revTPSS gives ZrGa3 (Pm-3m, no. 221) a volume of 16.8 Å³/atom. In the lab, ZrGa3 (I4/mmm) shows a volume of 17.21 Å³/atom (diffraction).
r2SCAN+rVV10 gives Ba2MgIn2Se6 (C2/m, no. 12) a volume of 28.6 Å³/atom.
DFT (r2SCAN) predicts that SrGeN2 (Pbca, no. 61) (no spin) has a volume of 14.6 Å³/atom.
r2SCAN+D4 predicts that SiTeS (P2_1/c, no. 14) has a volume of 29.6 Å³/atom.
DFT (r2SCAN) gives MgMo6S8 (P1, no. 1) a volume of 18.6 Å³/atom.
DFT (r2SCAN) gives Lu8Zr7N6 (R3m, no. 160) a volume of 18.2 Å³/atom.
DFT (r2SCAN) gives MoO3 (R-3) a volume of 15.7 Å³/atom. Measurements on MoO3 (Pnma) find a volume of 12.69 Å³/atom (diffraction).
DFT-PBEsol predicts that CaTi4Mo4Sn3B12 (P-3m1, no. 164) has a volume of 11.9 Å³/atom.
DFT (r2SCAN) gives Hf5W3O19 (P-1, no. 2) a volume of 12.0 Å³/atom.
DFT (r2SCAN) gives Ti4SiN3 (P6_3/mmc, no. 194) a volume of 10.9 Å³/atom.
r2SCAN+rVV10 predicts that Sr3Pt2Sb2IF (R3m, no. 160) has a volume of 28.3 Å³/atom.
r2SCAN+rVV10 predicts that LiGdHg10Se4S8 (P1) has a volume of 25.3 Å³/atom.
r2SCAN+rVV10 gives Ge7Se3 (Amm2, no. 38) a volume of 24.2 Å³/atom.
r2SCAN+rVV10 gives Cs2ZnSe2 (I4/mmm, no. 139) a volume of 44.4 Å³/atom.
DFT (r2SCAN) gives Au2Hf3Zr4N6 (I4mm, no. 107) a volume of 14.2 Å³/atom.
hybrid DFT (HSE06) gives Ti3Si21N32 (P-6, no. 174) a volume of 10.8 Å³/atom.